Simulation summary

Compound & Space group & System & Method & Remark & Result & lab value \\
\hline
NiO & Fm-3m & - & AM05 & - & long-wavelength transverse optical (TO) phonon frequency 348 cm-1 & zone-centre TO phonon = 400 cm⁻¹ (298 K, green NiO, infrared) \\
chalcopyrite AlAgSe2 & - & - & DFT-HSE06 & - & unit-cell edge length a 6.011 Å; lattice parameter c 10.982 Å & a = 5.968 Å \\
wurtzite ZnS & P6_3mc & - & revPBE+D3 & - & elastic stiffness constant C33 149 GPa; elastic stiffness constant C44 25.7 GPa; elastic stiffness constant C66 30.4 GPa & C33 = 140.8 GPa, C44 = 28.6 GPa, C66 = 32.4 GPa \\
TaCl5 & C2/m & - & r²SCAN0 & - & V/N 28.9 A^3/atom & volume = 26.38 Å³/atom (193 K, diffraction) \\
α-Cs3Sb2Cl9 & P321 & - & optB86b-vdW & - & calculated lowest direct bandgap 2.31 eV & Cs3Sb2Cl9 (orthorhombic beta phase, Pnma): optical gap = 2.98 eV (UV-vis diffuse reflectance) \\
β-K2SO4 & - & - & DFT-PBEsol & - & unit-cell edge length a 7.451 Å; cell parameter along the b axis 5.747 Å; lattice parameter c 10.052 Å & a = 7.489, b = 5.763, c = 10.073 Å (powder XRD, on the paper's own axes) \\
tetragonal RuIn3 intermetallic & P4_2/mnm & - & r²SCAN+rVV10 & - & unit-cell edge length a 6.998 Å; lattice parameter c 7.251 Å & a = 6.995, c = 7.236 Å (powder X-ray diffraction) \\
rock-salt TiN & Fm-3m & - & DFT (LDA) & - & ΔHf -2.15 eV atom⁻¹ & formation enthalpy = -338 kJ/mol (rock-salt (B1), 293 K) \\
tetragonal Sc2Co intermetallic & I4/mcm & - & vdW-DF3-opt2 & - & ΔHf -0.29 eV atom⁻¹ & formation enthalpy = -80.2 kJ/mol (give or take 0.02, by direct synthesis calorimetry) \\
monoclinic Pb2VO8Se2Cl & P2_1 & - & vdW-DF-cx & - & unit-cell edge length a 8.293 Å; cell parameter along the b axis 5.294 Å; lattice parameter c 10.627 Å; lattice parameter β 111.36 deg & a = 8.333, b = 5.317, c = 10.71 Å (single crystal, 293 K, single-crystal X-ray diffraction, on the paper's own axes) \\
LiF & Fm-3m & on the r2SCAN structure & r²SCAN with independent particles and r²SCAN's gap & - & ε_inf 1.98 & electronic permittivity = 1.9 (cubic) \\
benitoite (TiBaSi3O9) & - & - & DFT-PBE & - & V/N 13.8 A^3/atom & volume = 13.31 Å³/atom (diffraction) \\
SrB4O7 & Pmn21 & - & PBE+D3 & - & V/N 8.4 A^3/atom & volume = 8.37 Å³/atom (diffraction) \\
cubic bismuth titanium oxide (Bi12TiO20) & I23 & - & SCAN & - & ΔHf -1.34 eV atom⁻¹ & - \\
B2 AuSc & - & - & DFT-HSE06 & - & ΔHf -0.82 eV atom⁻¹ & formation enthalpy = -152 kJ/mol, or -0.789 eV/atom \\
β-CdP2 & P4_32_12 & at the r²SCAN equilibrium geometry & r²SCAN with independent particles and HSE06's gap, where absorption reaches 1 per μm & by direct transitions alone, 0.31 eV above the indirect gap & calculated Eg (optical) 2.45 eV & band gap = 2.06 eV (single crystal, 300 K) \\
tetragonal cesium mercury sulfide (Cs2Hg6S7) & P4_2nm & - & r²SCAN+D4 & - & unit-cell edge length a 14.069 Å; lattice parameter c 4.188 Å & a = 14.063, c = 4.189 Å (215 K, diffraction) \\
zircon VErO4 & - & - & DFT (LDA) & - & V/N 12.4 A^3/atom & volume = 13.17 Å³/atom (diffraction) \\
chalcostibite CuSbS2 & Pnma & - & vdW-DF2 & - & ΔHf -0.33 eV atom⁻¹ & formation enthalpy = -126.9 kJ/mol, or -0.3288 eV/atom (powder, 298 K, EMF with a Cu+ solid electrolyte) \\
C15 Mo2Zr & Fd-3m & - & vdW-DF2 & - & V/N 19.4 A^3/atom & volume = 18.36 Å³/atom (diffraction) \\
half-Heusler TiPtSn & F-43m & - & BEEF-vdW, with its ensemble's spread & - & ΔHf -0.73 eV atom⁻¹ & - \\
tetragonal LuLiF4 & - & - & r²SCAN+D4 & - & ΔHf -4.04 eV atom⁻¹ & - \\
monoclinic calcium vanadium oxide (CaV2O6) & C2/m & - & DFT-r2SCAN & - & unit-cell edge length a 10.114 Å; cell parameter along the b axis 3.636 Å; lattice parameter c 7.131 Å; lattice parameter β 103.50 deg & a = 10.063, b = 3.674, c = 7.04 Å (powder, synchrotron X-ray diffraction, on the paper's own axes) \\
cubic Eu & Im-3m & - & LAK & - & longitudinal elastic wave velocity 2.42 km s⁻¹; transverse sound velocity 1.38 km s⁻¹; Debye characteristic temperature 122 K & Eu (phase not stated): Debye temperature = 118 K (from elastic constants, at 0 K) \\